compound  space group  system  method  remark  result  lab value
MgCdZn2O4  Pm  -  DFT-PBEsol  -  orientationally averaged effective hole mass (harmonic average) 0.485 m_e  -
SnPbTe$_2$  Pmma, #51  -1% (001) biaxial strain  DFT-r2SCAN  -  total energy per atom referenced to zero strain 1.341 meV atom⁻¹; direction-averaged in-plane stress σ$_{ip}$ (positive for tension) -0.638 GPa  -
ZrN  Fm$\bar{3}$m, #225  lattice parameters set to TiN values  SevenNet-0 (machine-learned potential)  without LO-TO splitting  highest phonon wavenumber at q = 0 (without LO–TO splitting) 640 cm^-1  -
VTiZrN$_3$  P3m1, #156  ε_[1$\bar{1}$00] = +1.6%, uniaxial  DFT-r2SCAN  -  mean lateral strain ε$_{lat}$ -0.418 %  -
Cd$_6$S$_5$Se  Cm, #8  ε$_{biax}$ = +3% in the (001) plane, all other strains zero  RPBE  -  calculated lowest direct band-gap energy E$_{dir}$ 0.940 eV  -
chalcopyrite GaAgSe$_2$  -  ε_[100] = -1.6%, uniaxial  DFT-PBEsol  -  total energy per atom referenced to zero strain 0.707 meV atom⁻¹; uniaxial stress (tension positive) -0.530 GPa  -
cubic TiS$_2$  Fd$\bar{3}$m, #227  at a pressure of 6 GPa  GFN1-xTB (tight binding)  -  V/N 16.4 Å3/atom  TiS2 (C2/m) at ambient pressure: volume = 39.12 Å³/atom (diffraction)
NiMo$_3$C$_3$  Cmcm, #63  -  DFT-PBE  -  unit cell dimension a 2.881 Å; lattice constant b 9.747 Å; c 10.41 Å  -
Nb3Ta3Al2  Pmm2  -  PET-MAD-S 1.6 (machine-learned potential)  -  V/N 17.5 Å3/atom  -
SnCs$_2$Br$_6$  Fm$\bar{3}$m, #225  lattice parameters set to Cs$_2$SnI$_6$ values  DFT-PBE  -  CBM effective mass 0.74 m_e  -
GeSi$_3$O$_8$  P312, #149  -  SevenNet-0+D3(BJ) (machine-learned potential)  -  energy relative to the ordered P3 structure -0.708 meV atom⁻¹  -
Ru2Rh3CoAl6  Pmmm  -2% uniaxial strain along [001]  DFT-PBE  -  V/N 13.1 Å3/atom  -
PbBaO$_2$  P4/mmm, #123  -  WC  -  orientationally averaged effective hole mass (harmonic average) 0.194 m_e  -
SnGeS$_2$  Cm, #8  -  PET-OMat-S (machine-learned potential)  -  E$_{form}$ -0.32 eV/atom  -
Ge$_3$Bi$_2$Te$_6$  R3m, #160  -1.6% (0001) biaxial strain  rev-vdW-DF2  -  V/N 30.3 Å3/atom  unstrained Ge3Bi2Te6 (R3m): volume = 28.37 Å³/atom (diffraction)
Ba3ZnP2S  P4/mmm  at 1.5 GPa  WC  -  calculated lowest direct band-gap energy E$_{dir}$ 0.649 eV  -